Computed values

| Crystal | Symmetry | Functional | Mean atomic volume [A^3/atom] | measured |
|---|---|---|---|---|
| Sc2Au17 | R-3m | r2SCAN | 19.4 | - |
| CuNb2O6 | C2 | r2SCAN+U | 11.1 | CuNb2O6 (Pbcn): volume = 11.26 Å³/atom (diffraction) |
| CaCu4P2 | R-3m | r2SCAN | 14.7 | - |
| RbNaScF5 | C2/c | r2SCAN | 17.1 | - |